Q: What does B3LYP give for trigonal WMoSSe3 (P3m1) (+1% uniaxial strain along [11-20])?
A: The calculated direct band gap is 1.825 eV.

Task: estimate the r²SCAN+rVV10 result for rhombohedral SnSiO4 (R-3m) (at 2 GPa).
Answer: calculated direct band gap 3.668 eV

Q: What does DFT (LDA) give for rhombohedral K2CaC2O6 (R-3m) (-1.5% biaxial strain in the (0001) plane)?
A: The electron effective mass m* is 0.90 m₀.

Q: What does DFT-PBE give for monoclinic Sc5AlN6 (C2/m) (-0.5% uniaxial strain along [100]) (remark: doubtful: the gap is so narrow that the bands may be inverted)?
A: The direction-averaged hole mass mh (harmonic mean) is 0.340 m₀.

Task: estimate the MACE-MPA-0 (machine-learned potential) result for triclinic ScInSnSiO7 (P1).
Answer: Hill shear modulus 41.51 GPa, modulus of elasticity (Hill average) 110.1 GPa, Poisson's ratio (Voigt–Reuss–Hill average) 0.326, longitudinal sound velocity vl (polycrystalline) 5.855 km s⁻¹, transverse sound velocity vt of the polycrystalline aggregate 2.976 km s⁻¹ and ΘD (elastic) 417.2 K

Q: What does LAK give for trigonal GaGe2InTe5 (P3m1) (remark: doubtful: it includes the strain energy of another functional's geometry)?
A: The heat of formation is -0.06 eV/atom.

Task: estimate the PET-OMat-S (machine-learned potential) result for monoclinic Mn2SeTe (P2/m).
Answer: cell volume per atom 22.3 A^3/atom

Task: estimate the DFT-PBEsol result for cubic NbFeCoSi (F-43m) (+3% uniaxial strain along [110]).
Answer: density of states within about 0.2 eV of the Fermi energy 0.320 states/eV per atom, ⟨vF⟩ 2.493 10⁵ m/s, electron spin polarization in an energy window around EF 82.45 %, largest atomic spin magnetic moment 1.088 μB, energy relative to the unstrained structure 7.397 meV atom⁻¹ and uniaxial stress (+ tensile, − compressive) 6.707 GPa

Q: What does DFT-PBEsol give for orthorhombic GeSi11 (Pmm2) (+2% uniaxial strain along [010])?
A: The maximum distance from Ge to its first-shell neighbors is 2.421 Å and the average transverse strain is -0.450 %.

Q: What does DFT-PBEsol give for hexagonal TaLiS2 (P63/mmc) (remark: doubtful: the gap is so narrow that the bands may be crossed or inverted)?
A: The calculated electronic band gap is 0.14 eV.

Task: estimate the r²SCAN+rVV10 result for ScInCS (P3m1).
Answer: frequency of the lowest Γ-point optical mode (negative values denote imaginary frequencies) 79.84 cm⁻¹

Q: What does PET-MAD-S 1.6 (machine-learned potential) give for ZnGeAs2 (R3m)?
A: The cell volume per atom is 22.8 A^3/atom.
Experiment gives ZnGeAs2 (I-42d) a volume of 22.40 Å³/atom (diffraction).

Q: What does DFT-PBE give for hexagonal ZrCr6AlSn5 (P-6m2)?
A: The cell volume per atom is 16.7 A^3/atom.

Q: What does rev-vdW-DF2 give for HfPtSi2 (Pmn21) (-2.4% biaxial strain in the (001) plane)?
A: The density of states within about 0.2 eV of the Fermi energy is 0.306 states/eV per atom.

Q: What does DFT (LDA) give for rhombohedral Ag2BiPO6 (R3)?
A: The cell volume per atom is 12.1 A^3/atom.

Q: What does GFN1-xTB (tight binding) give for monoclinic Al2PAs (Cm) (+1.6% biaxial strain in the (001) plane)?
A: The cell volume per atom is 21.9 A^3/atom.